Calculated properties

r²SCAN run on Nb2CN (P4/mmm, no. 123) finished: electronic density of states near the Fermi level (within about 0.4 eV) = 0.395 states/eV per atom
PBEsol run on Ga2Al3NP4 (Cm, no. 8), -1.5% biaxial strain in the (100) plane finished: average electron effective mass = 0.48 m_0
PET-OMat-S (machine-learned potential) run on Ir4GeSi3 (Pm) finished: lowest zone-centre optic mode frequency (negative when imaginary) = 83.62 1/cm
r²SCAN run on Ba3WO6 (R-3, no. 148), +1.6% biaxial strain in the (0001) plane, other dimensions held finished: average electron effective mass = 1.03 m_0
PET-OMat-S (machine-learned potential) run on WMoO5 (I4mm, no. 107), at 5 GPa finished: volume per atom = 18 Å^3/atom
LDA run on InGaPAs (R3m, no. 160), -1.2% biaxial strain in the (0001) plane finished: strain energy per atom = 3.314 meV/atom, ⟨σ∥⟩ (tension positive) = -1.830 GPa
revPBE run on Pb2SSe (Amm2, no. 38) (remark: doubtful: it includes the strain energy of another functional's geometry) finished: ΔHf = -0.5 eV atom⁻¹
PBE run on MoN (P6_3/mmc, no. 194), at 8 GPa finished: change in cell volume = -2.161 %
r²SCAN+rVV10 run on C16 Zr2Ni (I4/mcm) (remark: doubtful: it includes the strain energy of another functional's geometry) finished: ΔHf = -0.3 eV atom⁻¹ [lab value: formation enthalpy = -112 kJ/mol (powder, calorimetry)]
PBEsol run on K2LiVS4 (Fddd, no. 70), +1% biaxial strain in the (001) plane finished: volume per atom = 25 Å^3/atom
PBE run on RuAg4 (P-1) (remark: not the ground state) finished: electronic density of states near the Fermi level (within about 0.4 eV) = 0.799 states/eV per atom, highest spin moment of any atom = 1.244 Bohr magnetons
GFN1-xTB (tight binding) run on GaAlP2 (P3m1, no. 156) finished: volume per atom = 22 Å^3/atom
LDA run on Al3GaN4 (Pm-3m, no. 221), at 12 GPa finished: theoretical bandgap energy = 1.8 eV [lab value: Al0.75Ga0.25N (alloy, wurtzite, P63mc): band gap = 5.25 eV (film, 300 K, deep-UV photoluminescence)]
PET-OMat-S (machine-learned potential) run on ScGaN2 (R-3m) finished: volume per atom = 11 Å^3/atom
PET-OMat-S (machine-learned potential) run on ReCoGe2 (P2_1, no. 4) finished: volume per atom = 14 Å^3/atom
PBEsol run on ZnCd3S4 (Cm, no. 8), +3% uniaxial strain along [001], other dimensions held finished: mean nearest-neighbor separation = 2.444 Å, shortest S–neighbor distance in the first coordination shell = 2.363 Å, longest S bond length in the first coordination shell = 2.582 Å